Relaxed structures from a DFT study of Ag on La's site in La2O3 (Ia-3)

They can include metastable forms and reference structures, such as a clean host or a free molecule. Learned potentials proposed many of the starting structures, and made any amorphous part.

A periodic cell (AgLa31O48), relaxed in DD-RSH-CAM:
80
Lattice="0 0 -11.3787 0 11.3787 0 11.3787 0 0" pbc="T T T"
La 0.014 5.691 -11.374
La 2.817 3.153 -11.344
La 2.778 8.928 -11.329
La 0.001 11.355 -11.349
O 7.275 4.23 -10.209
O 1.595 7.116 -10.215
O 9.718 9.906 -10.216
O 4.181 1.335 -10.049
O 1.272 10.041 -9.973
O 10.206 1.575 -9.924
O 1.185 4.108 -9.925
O 6.828 7.28 -9.924
O 7.168 1.177 -9.813
O 4.239 4.487 -9.797
O 9.896 6.827 -9.815
O 4.513 9.888 -9.837
La 5.743 2.876 -8.884
La 11.368 8.536 -8.875
La 2.512 5.688 -8.532
La 8.21 5.688 -8.533
Ag 4.138 11.377 -8.533
La 8.858 11.377 -8.533
La 11.368 2.839 -8.192
La 5.742 8.499 -8.182
O 4.239 6.888 -7.269
O 7.168 10.198 -7.254
O 4.513 1.487 -7.228
O 9.896 4.549 -7.249
O 1.271 1.336 -7.093
O 6.827 4.095 -7.142
O 1.184 7.268 -7.142
O 10.206 9.8 -7.142
O 4.181 10.04 -7.017
O 9.718 1.469 -6.85
O 1.594 4.26 -6.851
O 7.275 7.145 -6.857
La 0 0.02 -5.717
La 2.778 2.448 -5.738
La 8.54 3.192 -5.68
La 0.015 5.686 -5.691
La 5.673 5.692 -5.671
La 2.817 8.221 -5.722
La 8.557 8.868 -5.68
La 5.741 11.37 -5.641
O 1.603 9.92 -4.551
O 7.264 1.463 -4.519
O 4.112 4.231 -4.522
O 9.808 7.145 -4.527
O 1.181 1.576 -4.171
O 10.229 4.106 -4.215
O 4.512 7.299 -4.243
O 6.838 9.797 -4.227
O 4.241 1.146 -4.144
O 7.143 4.533 -4.099
O 1.493 6.872 -4.139
O 9.896 10.193 -4.085
La 5.666 2.85 -3.194
La 0.011 8.54 -3.193
La 2.505 0 -2.843
La 3.178 5.687 -2.843
La 8.883 5.689 -2.843
La 8.214 11.377 -2.844
La 0.012 2.835 -2.495
La 5.666 8.525 -2.492
O 9.896 1.182 -1.603
O 7.142 6.844 -1.587
O 6.838 1.578 -1.46
O 1.493 4.503 -1.548
O 10.229 7.269 -1.473
O 1.181 9.799 -1.517
O 4.24 10.229 -1.543
O 4.512 4.077 -1.444
O 9.808 4.23 -1.16
O 4.112 7.144 -1.165
O 7.265 9.913 -1.168
O 1.602 1.456 -1.135
La 5.741 0.005 -0.046
La 8.558 2.508 -0.007
La 5.673 5.684 -0.016
La 8.54 8.183 -0.008

A periodic cell (AgLa31O48, charge -1, net moment 1 μB), relaxed in DD-RSH-CAM with forces of up to 0.13 eV/Å left:
80
Lattice="0 0 -11.3787 0 11.3787 0 11.3787 0 0" pbc="T T T"
La 11.373 0.018 -11.369
La 8.513 2.498 -11.367
La 5.671 5.698 -11.362
La 11.356 5.671 -11.374
La 2.798 8.88 -11.358
La 5.637 0.031 -11.318
O 4.337 1.698 -10.517
O 7.274 4.245 -10.219
O 1.548 7.143 -10.21
O 9.779 9.912 -10.209
O 10.213 1.577 -9.905
O 1.136 4.099 -9.908
O 6.816 7.315 -9.905
O 7.173 1.14 -9.771
O 4.193 4.585 -9.787
O 9.896 6.854 -9.802
O 4.353 9.799 -9.788
O 1.386 10.204 -9.812
La 5.652 2.822 -8.885
La 11.346 8.51 -8.864
La 2.477 5.677 -8.533
La 8.176 5.692 -8.521
La 8.867 11.366 -8.522
Ag 2.884 10.819 -8.391
La 0.049 2.783 -8.196
La 5.643 8.556 -8.152
O 1.545 0.967 -7.287
O 9.941 4.494 -7.294
O 4.195 6.853 -7.256
O 7.144 10.213 -7.268
O 6.917 4.171 -7.157
O 1.136 7.247 -7.144
O 10.194 9.763 -7.15
O 4.781 1.847 -6.953
O 9.84 1.443 -6.854
O 1.588 4.161 -6.861
O 7.235 7.167 -6.834
O 4.109 9.911 -6.742
La 5.672 0.045 -5.73
La 2.9 2.44 -5.738
La 8.528 3.167 -5.707
La 5.672 5.656 -5.704
La 11.373 5.655 -5.696
La 2.83 8.182 -5.67
La 8.512 8.87 -5.675
La 0.041 11.325 -5.701
O 7.291 1.469 -4.502
O 4.09 4.213 -4.514
O 9.784 7.124 -4.529
O 1.571 9.878 -4.485
O 1.148 1.542 -4.235
O 10.196 4.096 -4.236
O 4.517 7.257 -4.215
O 6.851 9.794 -4.212
O 4.212 1.137 -4.069
O 7.139 4.517 -4.115
O 1.444 6.834 -4.116
O 9.91 10.181 -4.098
La 5.68 2.827 -3.179
La 11.361 8.515 -3.176
La 3.176 5.687 -2.844
La 8.852 5.675 -2.845
La 2.49 11.372 -2.832
La 8.174 11.369 -2.835
La 11.366 2.825 -2.522
La 5.668 8.556 -2.493
O 9.903 1.162 -1.569
O 1.427 4.535 -1.609
O 7.135 6.856 -1.583
O 6.857 1.567 -1.453
O 4.531 4.158 -1.489
O 10.194 7.251 -1.464
O 4.195 10.206 -1.528
O 1.13 9.793 -1.449
O 1.558 1.469 -1.174
O 9.781 4.212 -1.17
O 7.259 9.896 -1.16
O 4.093 7.17 -1.143
La 2.858 3.195 -0.016
La 8.515 8.198 0

A periodic cell (AgLa31O48, charge -2), relaxed in DD-RSH-CAM:
80
Lattice="0 0 -11.3787 0 11.3787 0 11.3787 0 0" pbc="T T T"
La 8.516 2.488 -11.376
La -0.001 5.682 -11.377
La 5.678 5.699 -11.363
La 8.517 8.19 -11.374
La 0.021 11.375 -11.35
La 2.861 8.886 -11.337
La 5.652 11.359 -11.327
O 4.331 1.668 -10.519
O 7.265 4.218 -10.228
O 1.578 7.13 -10.217
O 9.77 9.906 -10.215
O 4.709 9.559 -10.087
O 10.216 1.573 -9.906
O 1.143 4.11 -9.91
O 6.889 7.228 -9.902
O 1.377 10.122 -9.851
O 7.179 1.137 -9.783
O 4.203 4.571 -9.789
O 9.922 6.839 -9.812
La 5.641 2.795 -8.896
La 11.371 8.525 -8.871
La 2.489 5.685 -8.533
La 8.177 5.684 -8.533
La 8.868 11.373 -8.53
La 0.009 2.829 -8.183
La 5.648 8.57 -8.195
Ag 2.765 10.911 -8.183
O 9.928 4.529 -7.256
O 4.202 6.836 -7.272
O 7.153 10.226 -7.278
O 1.365 1.237 -7.159
O 6.897 4.165 -7.158
O 1.137 7.257 -7.144
O 10.202 9.79 -7.146
O 4.724 1.832 -6.97
O 9.76 1.461 -6.843
O 1.582 4.239 -6.843
O 7.258 7.162 -6.84
O 4.178 9.826 -6.699
La 0.003 0.005 -5.689
La 5.652 0.04 -5.742
La 2.858 2.479 -5.73
La 8.512 3.187 -5.699
La 5.672 5.674 -5.709
La 11.373 5.682 -5.684
La 2.839 8.19 -5.685
La 8.506 8.88 -5.685
O 7.274 1.48 -4.511
O 4.098 4.234 -4.514
O 9.778 7.144 -4.521
O 1.562 9.904 -4.518
O 1.136 1.562 -4.187
O 10.199 4.105 -4.218
O 4.525 7.259 -4.222
O 6.852 9.799 -4.224
O 4.205 1.154 -4.081
O 7.139 4.531 -4.109
O 1.443 6.852 -4.096
O 9.9 10.2 -4.098
La 5.679 2.832 -3.183
La 11.366 8.54 -3.179
La 2.487 0 -2.837
La 3.186 5.691 -2.844
La 8.86 5.682 -2.841
La 8.176 11.377 -2.842
La 11.371 2.83 -2.498
La 5.676 8.549 -2.502
O 9.914 1.158 -1.572
O 1.443 4.534 -1.605
O 7.143 6.847 -1.579
O 4.204 10.215 -1.604
O 6.884 1.584 -1.483
O 4.533 4.146 -1.485
O 10.201 7.261 -1.466
O 1.139 9.807 -1.478
O 1.565 1.469 -1.154
O 9.784 4.223 -1.16
O 4.098 7.149 -1.171
O 7.29 9.889 -1.199
La 2.865 3.183 -0.007

A periodic cell (AgLa31O48, charge -4), relaxed in DD-RSH-CAM with forces of up to 0.10 eV/Å left:
80
Lattice="0 0 -11.3787 0 11.3787 0 11.3787 0 0" pbc="T T T"
La 5.653 5.734 -11.366
La 8.504 8.202 -11.365
La 2.873 8.923 -11.334
La 5.673 11.355 -11.347
O 4.346 1.682 -10.574
O 7.258 4.233 -10.25
O 1.587 7.14 -10.257
O 9.722 9.922 -10.244
O 4.788 9.55 -10.13
O 1.27 10.092 -10.115
O 10.191 1.607 -9.967
O 1.136 4.138 -9.945
O 6.884 7.22 -9.899
O 7.173 1.173 -9.814
O 4.197 4.565 -9.814
O 9.916 6.827 -9.831
La 5.628 2.797 -8.92
La 0.053 8.585 -8.859
La 8.857 0.01 -8.561
La 2.478 5.707 -8.539
La 8.169 5.706 -8.538
La 11.336 2.884 -8.225
La 5.617 8.598 -8.14
Ag 2.433 10.592 -7.919
O 4.186 6.789 -7.293
O 7.167 10.277 -7.334
O 1.269 1.445 -7.165
O 6.894 4.157 -7.183
O 9.898 4.551 -7.249
O 1.05 7.157 -7.185
O 10.142 9.794 -7.181
O 4.73 1.833 -7.001
O 9.72 1.476 -6.889
O 1.586 4.279 -6.85
O 7.262 7.166 -6.859
O 4.714 9.433 -6.116
La 2.857 2.486 -5.782
La 0.092 11.339 -5.796
La 5.671 0.031 -5.73
La 8.506 3.185 -5.715
La 0 5.69 -5.693
La 5.651 5.694 -5.714
La 2.817 8.259 -5.732
La 8.506 8.896 -5.704
O 7.284 1.489 -4.506
O 4.09 4.224 -4.532
O 9.755 7.151 -4.533
O 1.575 9.891 -4.457
O 1.169 1.559 -4.208
O 10.179 4.099 -4.224
O 4.582 7.153 -4.15
O 6.968 9.818 -4.173
O 4.226 1.176 -4.087
O 7.137 4.532 -4.115
O 1.44 6.853 -4.107
O 9.938 10.211 -4.14
La 5.671 2.842 -3.195
La 11.376 8.557 -3.202
La 2.5 0.002 -2.863
La 8.21 0.009 -2.872
La 3.193 5.706 -2.869
La 8.85 5.701 -2.86
La 5.682 8.555 -2.555
La 0 2.843 -2.542
O 9.905 1.214 -1.636
O 1.436 4.534 -1.621
O 7.135 6.855 -1.589
O 1.142 9.822 -1.556
O 4.229 10.225 -1.631
O 6.887 1.597 -1.505
O 4.529 4.156 -1.495
O 10.186 7.283 -1.475
O 1.557 1.484 -1.182
O 9.775 4.251 -1.183
O 4.091 7.158 -1.179
O 7.312 9.908 -1.207
La 8.506 2.52 -0.032
La 2.853 3.185 -0.023
La 11.376 5.716 -0.019
La 11.354 11.371 -0.047

A periodic cell (AgLa31O48, charge -3, net moment 1 μB), relaxed in DD-RSH-CAM:
80
Lattice="0 0 -11.3787 0 11.3787 0 11.3787 0 0" pbc="T T T"
La 5.66 5.689 -11.361
La 8.514 8.195 -11.368
La 0.052 0.037 -11.328
La 2.801 3.149 -11.343
La 2.861 8.891 -11.333
La 5.679 11.331 -11.334
O 4.391 1.672 -10.573
O 7.258 4.215 -10.226
O 1.586 7.13 -10.232
O 9.755 9.917 -10.21
O 4.725 9.543 -10.09
O 10.151 1.598 -9.911
O 1.088 4.203 -9.91
O 6.894 7.213 -9.906
O 1.341 10.036 -9.907
O 7.17 1.13 -9.778
O 4.188 4.557 -9.789
O 9.912 6.844 -9.82
Ag 2.445 0.629 -9.093
La 5.641 2.791 -8.901
La 11.368 8.525 -8.876
La 8.865 0 -8.535
La 2.481 5.69 -8.538
La 8.177 5.686 -8.536
La 0.031 2.82 -8.222
La 5.639 8.581 -8.166
O 9.923 4.548 -7.259
O 4.204 6.81 -7.272
O 7.175 10.23 -7.282
O 6.896 4.156 -7.164
O 1.331 1.267 -7.076
O 1.142 7.261 -7.147
O 10.209 9.792 -7.142
O 4.731 1.816 -6.981
O 9.751 1.466 -6.85
O 1.589 4.245 -6.845
O 7.266 7.155 -6.835
O 4.35 9.69 -6.514
La 0.001 0.009 -5.686
La 5.658 0.021 -5.739
La 2.863 2.474 -5.737
La 8.523 3.185 -5.707
La 0.001 5.68 -5.696
La 5.671 5.665 -5.709
La 2.862 8.189 -5.672
La 8.515 8.88 -5.688
O 7.303 1.483 -4.496
O 4.103 4.225 -4.514
O 9.784 7.146 -4.53
O 1.561 9.9 -4.529
O 1.14 1.565 -4.184
O 10.2 4.112 -4.23
O 4.535 7.222 -4.2
O 6.89 9.79 -4.206
O 4.218 1.159 -4.082
O 7.143 4.53 -4.108
O 1.442 6.837 -4.078
O 9.91 10.196 -4.091
La 5.681 2.824 -3.175
La 11.377 8.545 -3.176
La 2.496 11.376 -2.851
La 3.19 5.669 -2.833
La 8.86 5.691 -2.848
La 8.195 11.377 -2.842
La 11.372 2.833 -2.512
La 5.683 8.54 -2.511
O 9.92 1.179 -1.578
O 1.438 4.527 -1.593
O 7.139 6.841 -1.581
O 4.222 10.207 -1.617
O 6.891 1.568 -1.488
O 4.541 4.137 -1.486
O 10.188 7.284 -1.476
O 1.154 9.822 -1.497
O 1.572 1.483 -1.232
O 9.768 4.237 -1.171
O 4.099 7.138 -1.175
O 7.298 9.885 -1.199
La 8.509 2.493 -0.003
La 11.377 5.702 -0.008

A periodic cell (AgLa31O48, charge +2, net moment 2 μB), relaxed in DD-RSH-CAM with forces of up to 0.35 eV/Å left:
80
Lattice="0 0 -11.3787 0 11.3787 0 11.3787 0 0" pbc="T T T"
La 2.848 3.165 -11.363
O 4.181 1.454 -10.221
O 7.244 4.228 -10.224
O 1.566 7.294 -10.161
O 9.9 9.915 -10.198
O 10.166 1.645 -9.964
O 1.141 4.164 -9.939
O 6.846 7.275 -9.926
O 4.478 9.779 -9.934
O 7.17 1.157 -9.801
O 4.208 4.529 -9.809
O 9.905 6.844 -9.76
O 1.045 11.029 -9.013
La 5.682 2.844 -8.88
La 11.279 8.426 -8.787
La 2.508 5.689 -8.536
La 8.152 5.687 -8.536
Ag 4.036 11.377 -8.534
La 8.896 11.376 -8.537
La 11.285 2.945 -8.281
La 5.683 8.53 -8.192
O 1.193 0.419 -7.983
O 9.909 4.53 -7.312
O 4.208 6.847 -7.264
O 7.173 10.216 -7.272
O 4.491 1.594 -7.135
O 6.848 4.098 -7.148
O 1.141 7.213 -7.131
O 10.172 9.736 -7.107
O 9.902 1.456 -6.878
O 1.568 4.087 -6.91
O 7.245 7.147 -6.848
O 4.185 9.918 -6.849
La 8.532 3.171 -5.69
La 0.009 5.661 -5.661
La 5.692 5.69 -5.695
La 2.849 8.21 -5.706
La 8.505 8.83 -5.682
La 5.712 11.367 -5.685
La 2.942 2.554 -5.629
La 11.303 11.273 -5.601
O 7.296 1.461 -4.53
O 4.091 4.198 -4.532
O 9.829 7.137 -4.514
O 1.565 9.897 -4.482
O 1.192 1.563 -4.348
O 10.208 4.101 -4.236
O 4.523 7.266 -4.236
O 6.863 9.804 -4.224
O 4.243 1.181 -4.09
O 7.152 4.518 -4.116
O 1.473 6.836 -4.109
O 9.937 10.203 -4.094
La 5.718 2.84 -3.156
La 0.017 8.49 -3.151
La 3.189 5.685 -2.848
La 8.861 5.687 -2.847
La 2.523 11.377 -2.846
La 8.183 11.375 -2.847
La 0.017 2.884 -2.54
La 5.718 8.531 -2.539
O 9.935 1.17 -1.596
O 1.471 4.538 -1.584
O 7.152 6.856 -1.58
O 4.243 10.191 -1.605
O 6.859 1.566 -1.469
O 4.522 4.105 -1.458
O 10.207 7.271 -1.457
O 1.191 9.813 -1.34
O 1.564 1.477 -1.207
O 9.829 4.237 -1.179
O 4.091 7.172 -1.165
O 7.294 9.912 -1.164
La 11.299 0.107 -0.089
La 2.943 8.816 -0.071
La 5.709 0.005 -0.009
La 8.502 2.546 -0.011
La 0.007 5.713 -0.032
La 5.693 5.683 -0.001
La 8.53 8.203 -0.005

A periodic cell (AgLa31O48, charge +1, atomic moments summing to 0.9 μB), relaxed in r2SCAN with forces of up to 0.10 eV/Å left:
80
Lattice="0 0 -11.3787 0 11.3787 0 11.3787 0 0" pbc="T T T"
La 0.024 0.074 -11.356
La 8.528 2.54 -11.377
La 5.651 5.72 -11.375
La 8.524 8.238 -11.369
La 5.689 0.061 -11.343
La 2.848 8.939 -11.303
O 4.325 1.714 -10.578
O 7.231 4.243 -10.214
O 1.564 7.219 -10.192
O 9.857 9.939 -10.208
O 10.211 1.608 -9.913
O 1.108 4.144 -9.912
O 6.764 7.367 -9.914
O 7.183 1.173 -9.774
O 4.185 4.577 -9.781
O 9.878 6.872 -9.762
O 4.338 10.102 -9.628
O 1.569 10.373 -9.597
La 5.629 2.813 -8.938
La 11.369 8.539 -8.826
La 8.874 0.003 -8.529
La 2.487 5.692 -8.532
La 8.165 5.683 -8.531
Ag 3.013 11.32 -8.476
La 0.012 2.834 -8.231
La 5.656 8.552 -8.176
O 1.577 0.983 -7.429
O 4.354 1.232 -7.397
O 9.886 4.507 -7.303
O 4.186 6.883 -7.261
O 7.143 10.2 -7.273
O 6.775 4.047 -7.142
O 1.107 7.244 -7.129
O 10.196 9.765 -7.135
O 1.573 4.158 -6.858
O 7.229 7.148 -6.859
O 9.859 1.442 -6.846
O 4.035 9.881 -6.718
La 5.736 0.004 -5.694
La 2.855 2.435 -5.743
La 8.517 3.156 -5.705
La 5.651 5.671 -5.694
La 11.342 5.652 -5.684
La 2.77 8.156 -5.651
La 8.523 8.839 -5.68
La 0.018 11.305 -5.697
O 4.07 4.181 -4.575
O 7.261 1.459 -4.547
O 9.78 7.14 -4.513
O 1.573 9.894 -4.463
O 1.183 1.58 -4.305
O 4.235 1.151 -4.155
O 10.179 4.094 -4.238
O 4.494 7.27 -4.214
O 6.823 9.807 -4.242
O 7.123 4.521 -4.112
O 1.427 6.848 -4.108
O 9.926 10.213 -4.114
La 5.672 2.853 -3.165
La 11.358 8.531 -3.132
La 2.53 0 -2.83
La 8.21 0.004 -2.832
La 3.162 5.701 -2.841
La 8.822 5.688 -2.837
La 11.37 2.855 -2.546
La 5.665 8.553 -2.497
O 9.939 1.155 -1.559
O 1.419 4.565 -1.62
O 7.126 6.871 -1.574
O 6.879 1.591 -1.476
O 4.514 4.182 -1.506
O 4.216 10.226 -1.513
O 10.18 7.288 -1.449
O 1.174 9.796 -1.369
O 1.574 1.486 -1.209
O 9.787 4.236 -1.168
O 7.284 9.922 -1.174
O 4.066 7.214 -1.111
La 2.827 3.217 -0.031
La 11.353 5.717 0

A periodic cell (AgLa31O48, charge -3, atomic moments summing to 0.5 μB), relaxed in r2SCAN:
80
Lattice="0 0 -11.3787 0 11.3787 0 11.3787 0 0" pbc="T T T"
La 0.009 0.001 -11.377
La 5.663 5.723 -11.354
La 8.52 8.207 -11.359
La 2.87 8.908 -11.327
La 5.668 11.361 -11.336
O 4.327 1.667 -10.534
O 7.268 4.231 -10.241
O 1.592 7.144 -10.229
O 9.762 9.917 -10.225
O 4.757 9.554 -10.103
O 1.367 10.158 -9.964
O 10.21 1.597 -9.927
O 1.136 4.118 -9.925
O 6.892 7.233 -9.896
O 7.179 1.151 -9.785
O 4.204 4.568 -9.788
O 9.93 6.837 -9.802
La 5.639 2.798 -8.893
La 0.039 8.565 -8.835
La 2.487 5.689 -8.53
La 8.192 5.693 -8.534
La 8.861 11.377 -8.536
La -0.001 2.844 -8.205
La 5.638 8.587 -8.179
Ag 2.404 10.671 -7.911
O 9.915 4.531 -7.256
O 4.188 6.821 -7.286
O 7.172 10.247 -7.294
O 1.376 1.308 -7.203
O 6.887 4.155 -7.17
O 1.076 7.174 -7.154
O 10.156 9.77 -7.156
O 4.742 1.846 -6.968
O 9.764 1.456 -6.851
O 1.589 4.239 -6.835
O 7.259 7.158 -6.838
O 4.373 9.728 -6.509
La 5.688 0.052 -5.732
La 2.865 2.484 -5.74
La 8.513 3.172 -5.705
La 5.655 5.683 -5.714
La 11.373 5.669 -5.675
La 2.797 8.237 -5.727
La 8.508 8.87 -5.687
La 0.053 11.337 -5.742
O 7.304 1.494 -4.493
O 4.085 4.237 -4.519
O 9.761 7.138 -4.518
O 1.575 9.891 -4.458
O 1.151 1.558 -4.21
O 10.183 4.088 -4.215
O 4.538 7.25 -4.216
O 6.883 9.81 -4.207
O 4.229 1.167 -4.063
O 7.131 4.542 -4.109
O 1.432 6.846 -4.09
O 9.924 10.206 -4.11
La 5.678 2.845 -3.165
La 11.37 8.543 -3.163
La 3.176 5.709 -2.856
La 2.512 0 -2.844
La 8.212 0.005 -2.849
La 8.839 5.69 -2.841
La 0 2.835 -2.531
La 5.678 8.554 -2.531
O 9.918 1.18 -1.6
O 1.44 4.544 -1.617
O 7.134 6.848 -1.582
O 4.226 10.227 -1.619
O 6.884 1.597 -1.48
O 4.538 4.155 -1.48
O 10.195 7.274 -1.458
O 1.142 9.805 -1.491
O 1.571 1.48 -1.17
O 9.781 4.235 -1.163
O 4.09 7.16 -1.176
O 7.312 9.901 -1.194
La 8.519 2.517 -0.003
La 2.858 3.176 -0.013
La -0.001 5.703 0
